Calculated properties

Formula, Symmetry, System, lab value, Method, Remark, Result
TaVO₅, "P2/m, monoclinic", at 15 GPa, TaVO5 (Pnma) at ambient pressure: volume 16.19 Å³/atom (diffraction), PBEsol, -, average volume per atom 11 A^3/atom
anti-Ruddlesden-Popper Ba₄Sb₂O, -, uniaxial strain ε = +1.5% along [110], -, PBE, -, "total energy per atom referenced to zero strain 1.362 meV per atom; uniaxial stress (+ tensile, − compressive) 0.826 GPa"
PtWS₄, "P2/m, monoclinic", -, -, rev-vdW-DF2, -, average volume per atom 19 A^3/atom
Sr₂ZrPbO₆, "Pmm2, orthorhombic", -, -, PBE, -, average volume per atom 15 A^3/atom
Ga₃Al₄As₇, "R3m, rhombohedral", "R3m ordered phase, 43% dissimilar pairs", -, r2SCAN+rVV10, doubtful: it includes the strain energy of another functional's geometry, enthalpy of formation -0.5 eV/atom
TaMo₂, "Fmmm, orthorhombic", (001) in-plane biaxial strain of -0.75%, -, LDA, -, average DOS within approximately ±0.2 eV of the Fermi level 0.530 states/eV per atom
Sc3GaN4, P4/mmm, -, -, PBEsol, -, density 5.014 g/cm3; ⟨d_NN⟩ 2.167 angstrom; unit-cell parameter a 3.131 angstrom; c-axis lattice parameter 8.805 angstrom; avg. NN distance at the Ga site (6 neighbors) 2.195 angstrom
YSc₂N₃, "Immm, orthorhombic", -, -, PBE, -, average volume per atom 13 A^3/atom
Mo3Ag, Pm-3n, -, -, PBE, -, enthalpy of formation 0.4 eV/atom
Pd3Ni4Ge4Si, I4mm, +1% biaxial strain in the (001) plane, -, AM05, -, average DOS within approximately ±0.4 eV of the Fermi level 0.429 states/eV per atom
W2Se3S, Cm, +1.6% biaxial strain in the (001) plane, -, PET-OMAD-S+D3(BJ) (machine-learned potential), -, average volume per atom 19 A^3/atom
ordered Mg₀.₂Zn₀.₈O, "R3m, rhombohedral", -, -, PBE, -, enthalpy of formation -1.7 eV/atom
NbW₃S₇Se, "Pm, monoclinic", uniaxial strain ε = -2% along [100], -, PBE+D3(BJ), -, largest Se–ligand distance in the first coordination shell 2.535 angstrom; avg. transverse strain ε_T 0.341 %
InGa₂N₃, "P6₃mc, hexagonal", -, -, SevenNet-l3i5+D3(BJ) (machine-learned potential), -, enthalpy of formation -0.4 eV/atom
divanadium hydride (V₂H), "C222, orthorhombic", (100) in-plane biaxial strain of -0.8%, -, r2SCAN, -, largest V–ligand distance in the first coordination shell 1.769 angstrom; ε_zz (z normal to the (100) plane) 0.789 %
BiInGa2O6, R3, -, -, HSE06, -, calculated E_gap 3.1 eV
IrPtNi₂Si₄, "Pm, monoclinic", -, -, SevenNet-0 (machine-learned potential), without LO-TO splitting, highest phonon wavenumber at q = 0 (without LO–TO splitting) 369 cm^-1
Nb₃AlC₂N₂, "Cm, monoclinic", -, -, PBEsol, -, density 6.962 g/cm3; ⟨d_NN⟩ 2.148 angstrom; unit-cell parameter a 7.704 angstrom; b lattice parameter 2.976 angstrom; c-axis lattice parameter 7.466 angstrom; β (conventional cell) 94.58 degrees
GaInNSb, "P4/mmm, tetragonal", -, -, PET-OMat-S (machine-learned potential), -, lowest zone-center optical phonon frequency (negative if imaginary) -327.0 cm^-1
ordered Si₀.₅Ge₀.₅, "Imm2, orthorhombic", -, -, PET-OMAD-S (machine-learned potential), -, average volume per atom 21 A^3/atom
TiGe2O6, C2, +0.75% biaxial strain in the (001) plane, -, PBE0, -, calculated E_g (direct) 6.861 eV
La₂RuFeSi₂, "P4̄m2, tetragonal", -, -, TPSS, -, average DOS within approximately ±0.2 eV of the Fermi level 0.803 states/eV per atom
ordered Hf₀.₂₅Ti₀.₇₅O₂, "Immm, orthorhombic", uniaxial strain ε = +0.75% along [010], -, PET-OMAD-S (machine-learned potential), -, average volume per atom 11 A^3/atom
Hf₂Nb₂CrN₅, "I4/mmm, tetragonal", (001) in-plane biaxial strain of -1.2%, -, PBEsol, -, average volume per atom 10 A^3/atom